Calculated properties

GGA-PBEsol run on SrTiO₃ (P2₁/m), uniaxial [001] strain of -1.5% finished: ε(0) = 10 [measured: unstrained SrTiO3 (Pm-3m): static permittivity = 300 (microwave)]
GGA-PBEsol run on KAuS2 (Pmmm) (remark: doubtful) finished: ε(0) = 10
r²SCAN run on K2SrTa2O7 (I4/mmm), at 6 GPa finished: ε(0) = 31
AM05 run on NaLi₂BrI₂ (I4/mmm), external pressure of 1 GPa finished: ε(0) = 14
r²SCAN run on GaAl₄BP₆ (Cm) finished: ε(0) = 10
r²SCAN run on CsMgH₃ (R3̄m) finished: ε(0) = 8
r²SCAN run on ScGaAl2N4 (Pmm2), +2% biaxial strain in the (001) plane finished: ε(0) = 10
GGA-PBEsol run on tetragonal perovskite SrHfO₃, under biaxial strain of +0.75% in the (110) plane finished: ε(0) = 41 [measured: unstrained SrHfO3 (orthorhombic perovskite, Pnma): static permittivity = 26.2 (300 K, parallel-plate capacitance)]
GGA-PBEsol run on CdBe₇S₅Se₃ (P3m1), (0001) in-plane biaxial strain of +1.5%, no out-of-plane cell relaxation finished: ε(0) = 8
GGA-PBEsol run on Li2LaBiSe3S (Pm) finished: ε(0) = 36
GGA-PBEsol run on AuAgS₄ (P2/c) (remark: doubtful) finished: ε(0) = 18
GGA-PBEsol run on K2RbSc3S6 (Cm) finished: ε(0) = 14
r2SCAN+D4 run on Li6PO5Cl (F-43m) finished: ε(0) = 23
GGA-PBEsol run on Cs₂OsO₂F₄ (C2/m), uniaxial [001] strain of +1.2% (remark: doubtful) finished: ε(0) = 9
r²SCAN run on Mg₂ZnCdS₄ (I4̄) finished: ε(0) = 7
GGA-PBEsol run on Li₃NbS₃Te (R3m) finished: ε(0) = 5
r²SCAN run on CdZn3S4 (Amm2) finished: ε(0) = 9
GGA-PBEsol run on RaCaBr₄ (C2/m) finished: ε(0) = 16
r²SCAN run on KHIBr (P6₃mc) finished: ε(0) = 7
r²SCAN run on Na₂CaGeCl₆ (R3), under biaxial strain of -0.75% in the (0001) plane finished: ε(0) = 14
GGA-PBEsol run on Li₆S₂Se (I4/mmm), (001) in-plane biaxial strain of +1.5%, no out-of-plane cell relaxation finished: ε(0) = 8
GGA-PBEsol run on CaSb₂TiO₆ (R3) finished: ε(0) = 18
r2SCAN+D3(BJ)-ATM run on ScVO₄ (P2/c), uniaxial [010] strain of -2.4% finished: ε(0) = 27
r²SCAN run on CdMgS2 (Pmn21), -1.2% uniaxial strain along [001] finished: ε(0) = 7